{"formula": "Hg1 O2 Zn1", "sg": "#33", "xc": "DFT (r2SCAN)", "remark": "without LO-TO splitting", "highest zone-center phonon frequency [cm-1]": 654}
{"formula": "K4BeP2", "sg": "R-3m", "xc": "r2SCAN+rVV10", "remark": "without LO-TO splitting", "highest zone-center phonon frequency [cm-1]": 878}
{"formula": "Ce1 H2 O6 P2", "sg": "#164", "xc": "r2SCAN+rVV10", "remark": "has imaginary modes; without LO-TO splitting", "highest zone-center phonon frequency [cm-1]": 2491}
{"formula": "strontianite (SrCO3)", "sg": "#62", "xc": "DFT (r2SCAN)", "remark": "without LO-TO splitting", "highest zone-center phonon frequency [cm-1]": 1558, "measured": "highest zone-centre phonon = 1546 cm⁻¹ (298 K, Raman spectroscopy)"}
{"formula": "Co1 Cr1 O3", "sg": "#148", "xc": "r2SCAN+U", "remark": "without LO-TO splitting", "highest zone-center phonon frequency [cm-1]": 672}
{"formula": "C14 NbCo2", "sg": "#194", "xc": "DFT (r2SCAN)", "remark": "without LO-TO splitting", "highest zone-center phonon frequency [cm-1]": 336}
{"formula": "CuHg2AlS4", "sg": "I-4", "xc": "DFT (r2SCAN)", "remark": "without LO-TO splitting", "highest zone-center phonon frequency [cm-1]": 431}
{"formula": "Ge1 Sc1", "sg": "#63", "xc": "DFT (r2SCAN)", "remark": "without LO-TO splitting", "highest zone-center phonon frequency [cm-1]": 268}
{"formula": "Ag2 Ba1 Se3 Si1 Te1", "sg": "#1", "xc": "r2SCAN+rVV10", "remark": "without LO-TO splitting", "highest zone-center phonon frequency [cm-1]": 413}
{"formula": "O6 Pd3 Sr1", "sg": "#65", "xc": "DFT (r2SCAN)", "remark": "without LO-TO splitting", "highest zone-center phonon frequency [cm-1]": 629}
{"formula": "F6 In1 V1", "sg": "#225", "xc": "r2SCAN+U", "remark": "has imaginary modes; without LO-TO splitting", "highest zone-center phonon frequency [cm-1]": 666}
{"formula": "Al9 B2 Cr1 O18", "sg": "#1", "xc": "r2SCAN+U", "remark": "without LO-TO splitting", "highest zone-center phonon frequency [cm-1]": 1401}